| compound | symmetry | system | theory | remark | result | measured |
|---|---|---|---|---|---|---|
| monoclinic arsenic selenide | - | - | r²SCAN+D3(BJ) | - | unit-cell edge length a 4.342 Å; b lattice parameter 9.995 Å; c-axis length 12.79 Å | a = 4.284 Å (X-ray diffraction, on the paper's own axes) |
| Ga2Cu2Ni2TiHf | P-4m2 | - | r2SCAN | - | unit-cell edge length a 4.219 Å; c-axis length 6.029 Å | - |
| AlCoLa | Pbcm | - | r2SCAN | - | unit-cell edge length a 5.667 Å; b lattice parameter 7.695 Å; c-axis length 5.436 Å; theoretical density 6.300 g cm⁻³; ⟨dNN⟩ 2.628 Å; minimum distance between any two atoms 2.498 Å | - |
| AlZn3Ca | I4mm | Ni_Zn defect (4-fold site), 1 in 15 | r2SCAN | - | unit-cell edge length a 4.239 Å; c-axis length 10.46 Å; average bond length at the dopant site (4 nearest neighbors) 2.412 Å; per-atom volume change ΔV/V0 -1.281 % | - |
| Rh4Zn2SnSi | P4/mmm | - | r2SCAN | - | unit-cell edge length a 4.135 Å; c-axis length 6.498 Å | - |
| FeCuSb | R-3m | Li_Cu defect (6-fold site), 1 in 8 | PBEsol | - | unit-cell edge length a 4.060 Å; c-axis length 19.68 Å; average bond length at the dopant site (6 nearest neighbors) 2.473 Å; per-atom volume change ΔV/V0 0.285 % | - |
| Sn3Ge6Si14P | P1 | middle pair | r2SCAN | - | unit-cell edge length a 10.52 Å; b lattice parameter 10.52 Å; c-axis length 11.25 Å; shortest P···P pair distance d_min 3.717 Å | - |
| CoRh4 | C2/m | - | PBEsol | - | unit-cell edge length a 4.591 Å; b lattice parameter 2.647 Å; c-axis length 10.80 Å; theoretical density 12.02 g cm⁻³; ⟨dNN⟩ 2.589 Å; mean Co–neighbor distance (12 nearest neighbors) 2.600 Å | - |
| PtNb5 | Cmmm | - | r2SCAN | - | unit-cell edge length a 4.622 Å; b lattice parameter 13.54 Å; c-axis length 3.332 Å; theoretical density 10.51 g cm⁻³; ⟨dNN⟩ 2.791 Å; mean Nb–neighbor distance (8 nearest neighbors) 2.826 Å | - |
| WMoS4 | Pc | - | HSE06+D3 | - | unit-cell edge length a 6.525 Å; b lattice parameter 6.284 Å; c-axis length 5.442 Å; theoretical density 6.324 g cm⁻³; ⟨dNN⟩ 2.384 Å; angle β between the conventional lattice vectors a and c 106.2 ° | - |
| Au4CsRbAsP | F222 | - | r2SCAN | - | unit-cell edge length a 8.553 Å; b lattice parameter 8.559 Å; c-axis length 14.75 Å; theoretical density 6.841 g cm⁻³; ⟨dNN⟩ 2.723 Å; mean P–neighbor distance (4 nearest neighbors) 2.327 Å | - |
| Co5Fe2Ge | Pbam | Al_Ge defect, 1 in 4 | r2SCAN | - | unit-cell edge length a 4.865 Å; b lattice parameter 9.551 Å; c-axis length 3.921 Å; average bond length at the dopant site (12 nearest neighbors) 2.565 Å; per-atom volume change ΔV/V0 0.022 % | - |
| IrZr2P | P-1 | Nb_Zr defect (next to 3 Ir and 4 P), 1 in 16 | r2SCAN | - | unit-cell edge length a 3.805 Å; b lattice parameter 5.306 Å; c-axis length 7.580 Å; average bond length at the dopant site (7 nearest neighbors) 2.779 Å; per-atom volume change ΔV/V0 -0.839 % | - |
| Sc2RuAgC | P4/mmm | B substituting for C, 1 in 6 | r2SCAN | - | unit-cell edge length a 4.591 Å; c-axis length 3.884 Å; average bond length at the dopant site (2 nearest neighbors) 1.966 Å; per-atom volume change ΔV/V0 0.951 % | - |
| RhCs4O4 | I4/m | - | HSE06 | not the ground state | unit-cell edge length a 8.779 Å; c-axis length 5.911 Å; theoretical density 5.093 g cm⁻³; ⟨dNN⟩ 2.306 Å; minimum distance between any two atoms 1.903 Å | - |
| zinc blende beryllium selenide | F-43m | Sn_Se defect, 1 in 27 | r2SCAN | - | unit-cell edge length a 5.184 Å; average bond length at the dopant site (4 nearest neighbors) 2.435 Å; per-atom volume change ΔV/V0 1.260 % | - |